hybrid DFT (HSE06) gives Ba2Zn2Ge [#15] (at the lattice parameters of Ba2Zn2Sn) a calculated band gap of 0.00 eV.
In experiments on AgAlTe2 (I-42d), the band gap is 2.35 eV. MN12-SX predicts that AgAlTe2 [I-42d] has a calculated band gap of 2.14 eV.
r²SCAN+SOC gives TiTaFeIr [#216] a calculated band gap of 0.00 eV.
hybrid DFT (HSE06) predicts that MgAgHg2Te4 [Ama2] has a calculated band gap of 0.00 eV.
DFT-PBEsol predicts that DyFe3B2 [#191] (applied [11-20]–[0001] shear of +4.5%) has a calculated band gap of 0.00 eV.
OFR2 predicts that Ru2CuAl6 [#15] (uniaxial [010] strain of -0.5%) has a calculated band gap of 0.00 eV.
hybrid DFT (HSE06) gives Hf4TiCr [#38] a calculated band gap of 0.00 eV.
DD-RSH-CAM gives Cs2AuBi [Cmcm] (+1.5% biaxial strain in the (001) plane) a calculated band gap of 1.40 eV.